Computed values

crystal; space group; method; remark; result; experiment
ScNbInC; P-3m1; MACE-MPA-0 (machine-learned potential); -; "modulus of rigidity (Hill average) 63.09 GPa; E_VRH 159.4 GPa; C11 209.7 GPa; C12 81.60 GPa; C13 59.24 GPa; C33 193.1 GPa"; -
ScMnAl; Imma; MACE-MPA-0 (machine-learned potential); without LO-TO splitting; highest phonon wavenumber at q = 0 (without LO–TO splitting) 337 1/cm; -
Al5Ga3P6Sb2; Cm; PET-OMAD-S (machine-learned potential); -; lowest zone-center optical phonon frequency (negative if imaginary) 49.67 1/cm; -
Hf3TaBi2As2; P3m1; PET-OMAD-S (machine-learned potential); -; "C44 99.80 GPa; ν (Hill average) 0.306; aggregate compressional wave velocity VP 3.823 km s⁻¹; S-wave velocity of the polycrystalline material 2.023 km s⁻¹; Debye temperature ΘD from the average sound velocity 242.2 K"; -
Rb2AgRhCl6; Fm-3m; PET-OMAD-S (machine-learned potential); without LO-TO splitting; highest phonon wavenumber at q = 0 (without LO–TO splitting) 313 1/cm; -
LaAgGa; P6_3/mmc; r²SCAN+D3(BJ); -; formation energy per atom -0.5 eV per atom; -
SrNiPdGaSi; Pma2; GGA-PBEsol; -; N(E) within ~0.4 eV of EF 0.607 states/eV per atom; -
Pd8HgGe2; C2/m; SG4; -; N(E) within ~0.4 eV of EF 0.432 states/eV per atom; -
Mn4Fe2PbSi; P-4m2; OFR2; doubtful; "N(E) within ~0.2 eV of EF 0.529 states/eV per atom; spin polarisation near the Fermi level 85.21 %; maximum atom-resolved spin moment 3.077 μ_B"; -
CaCo3CuB; P6/mmm; SevenNet-0 (machine-learned potential); -; compression modulus 137 GPa; -
Pt3Pd5; I-4m2; EAM (force field); -; compression modulus 253 GPa; -
MnTe2; R-3m; SCAN+rVV10; -; average volume per atom 26 Å3/atom; MnTe2 (Pa-3): volume = 27.89 Å³/atom (diffraction)